Computed values

According to CHGNet 0.3.0 (machine-learned potential), Sr4Ag3Sn (space group Pmm2) (+3% biaxial strain in the (001) plane) has a V/N of 34.3 Å³ per atom.
According to DFT (PBEsol), Cd₂Ni₃Pt₃ (space group Pmmm) has a V/N of 14.2 Å³ per atom.
According to PET-MAD-S 1.6+D3(BJ) (machine-learned potential), ordered Rb₁.₅K₀.₅CuSb (space group Pm) (remark: doubtful: it relaxed to a cell whose proportions differ from the given one's by over 8%) has a V/N of 33.8 Å³ per atom.
According to r2SCAN meta-GGA, UNaO₃ (space group Pm-3m) has a V/N of 15.6 Å³ per atom. Experiment gives UNaO3 (Pnma) a volume of 14.11 Å³/atom (diffraction).
According to DFT (PBEsol), Ca3SiO (space group Imma) (+0.5% uniaxial strain along [010]) has a V/N of 20.4 Å³ per atom. Experimentally, unstrained Ca3SiO (Pnma) has a volume of 20.98 Å³/atom (diffraction).
According to r2SCAN meta-GGA, AgTi₂ (space group I4/mmm) (under uniaxial strain of -0.75% in the [001] direction) has a V/N of 17.1 Å³ per atom.
At the DFT (PBEsol) level, CuLuSSe (space group C2/m) shows a V/N of 20.3 Å³ per atom.
According to MEAM (force field), NiTi₇ (space group I4/mmm) (remark: doubtful: it relaxed to a cell whose proportions differ from the given one's by over 8%) has a V/N of 16.6 Å³ per atom.
According to PET-OMat-S (machine-learned potential), Al3B3Sb4As2 (space group P3m1) has a V/N of 22.2 Å³ per atom.
According to r2SCAN meta-GGA, Li14P2N6O3 (space group P-3) (-1.2% biaxial strain in the (0001) plane) has a V/N of 8.6 Å³ per atom.
According to SevenNet-l3i5 (machine-learned potential), CoCdF₅ (space group Immm) has a V/N of 14.5 Å³ per atom.
According to DFT-LDA, Hf2CSe (space group P63/mmc) has a V/N of 15.1 Å³ per atom.
At the r2SCAN meta-GGA level, L12 Pt₃Zr shows a V/N of 16.3 Å³ per atom. Experimentally, it has a volume of 15.88 Å³/atom (diffraction).
At the r2SCAN meta-GGA level, Zn₂CuMgSe₄ (space group I-42m) (under uniaxial strain of -2% in the [100] direction) shows a V/N of 22.9 Å³ per atom.
According to SevenNet-l3i5 (machine-learned potential), SnCdO₃ (space group R-3) (R-3-type order, 62% pairs of dissimilar atoms) has a V/N of 13.6 Å³ per atom.
At the vdW-DF level, Mg₂SnS₃ (space group P3m1) shows a V/N of 27.7 Å³ per atom.